Calculated properties

1. wurtzite CdS, (11-20) facet, 6.2 Å thick layer: PET-OMAD-S (machine-learned potential) surface energy 0.41 J/m^2
2. BN [Fmm2], sheet, 4 monolayers: HSE06@PBE calculated band gap 4.97 eV; vs observed: BN (hexagonal, P63/mmc): band gap = 5.9 eV (monolayer, 298 K, approximate value)
3. ordered Ga0.5In0.5As0.5Sb0.5 [P3m1], (11-20) facet, 6.5 Å thick layer: DFT-PBE CBM depth below vacuum 4.17 eV
4. Pd3Pt3GeSi2 [P31m]: DFT (r2SCAN) DOS within ~0.4 eV of E_F 0.200 states/eV per atom
5. ordered In0.5Al0.5P0.5As0.5 [R3m], (11-20) facet, 4.0 Å thick layer: DFT-PBE CBM depth below vacuum 3.48 eV
6. PbAl2O4 (lead aluminum oxide) [Ama2]: DFT (r2SCAN) calculated band gap 4.48 eV
7. FeB (iron boride) [Cmcm]: DFT (LDA) net magnetization 0.54 μB per atom; vs observed: FeB (FeB type, Pnma): saturation moment per atom = 0.56 μB (bulk magnetic measurements)
8. AgW [Pm-3m]: DFT-PBE (remark: doubtful: it includes the strain energy of another functional's geometry) mixing energy relative to W and Ag in the Im-3m structure 1164 meV per atom
9. Ti3CN2 [P-3m1], (10-10) facet, 10.5 Å thick layer: optB88-vdW calculated band gap 0.00 eV
10. AlGaN2 [Pca21], (100) surface, 11.0 Å film: DFT-PBEsol (remark: doubtful: it includes the strain energy of another functional's geometry) surface energy 2.01 J/m^2
11. ordered Cd0.5Hg0.5Se0.5Te0.5 [R3m], (11-20) facet, 4.5 Å thick layer: DFT-PBEsol mean nearest-neighbour distance 2.626 Å, film thickness (nucleus to nucleus) 2.954 Å, minimum atomic pair distance r_min 2.579 Å
12. AlCu intermetallic [C2/m], (001) facet, 4.3 Å thick layer: DFT-PBE DOS within ~0.2 eV of E_F 0.410 states/eV per atom
13. ordered In0.25Ga0.75Sb [R3m], (11-20) facet, 11.2 Å thick layer: PET-MAD-S 1.6 (machine-learned potential) surface energy 0.51 J/m^2
14. TiO2 (titanium oxide) [Pnma], (001) facet, 4.5 Å thick layer: TPSS CBM depth below vacuum 4.02 eV; vs observed: TiO2 (rutile, P42/mnm): electron affinity = 4 eV (single crystal, derived from Au barrier height, assuming effective mass 9 m0, Au Schottky barrier)
15. ordered Al0.5Ga0.5As [P4/mmm]: DFT-PBE (remark: doubtful: it includes the strain energy of another functional's geometry) energy relative to the composition-weighted average of AlAs and GaAs in their Fm-3m forms 5.073 meV per atom
16. CaCu2ZrSn2 intermetallic [R3m]: DFT-PBE formation energy per atom -0.40 eV atom⁻¹
17. CoP2 (cobalt phosphide) [P2_1/c], (010) facet, 11.1 Å thick layer: B3LYP (remark: doubtful: the step to a band edge, which was taken from another method's bands, may not hold here) calculated smallest direct gap 1.238 eV; vs observed: bulk CoP2 (P21/c): band gap = 0.34 eV (powder, temperature dependence of resistivity)
18. InGaO3 (indium gallium oxide) [R32]: HSE06@PBE calculated band gap 3.29 eV; vs observed: InGaO3 (β-Ga2O3 type, C2/m): band gap = 3.3 eV (approximate)
19. AgCuGa2O4 [P-6m2], (11-20) surface, 7.5 Å film: DFT-PBEsol CBM depth below vacuum 4.33 eV
20. Zr3N2 (zirconium nitride) [R-3c], (0001) facet, 5.2 Å thick layer: DFT-PBE surface energy 2.30 J/m^2
21. chalcopyrite SnMgAs2, (110) facet, 4.3 Å thick layer: HSE06@PBE calculated smallest direct gap 1.962 eV
22. ordered Na0.5Li0.5NbO3 [R3m]: DFT (LDA) conduction-band effective mass 0.74 m₀
23. 2H delafossite AlCuO2, (11-20) facet, 5.8 Å thick layer: DFT-PBE calculated band gap 1.53 eV
24. CdZn2Se3 (cadmium zinc selenide) [Imm2], (010) facet, 6.2 Å thick layer: PBE0@PBE calculated smallest direct gap 3.240 eV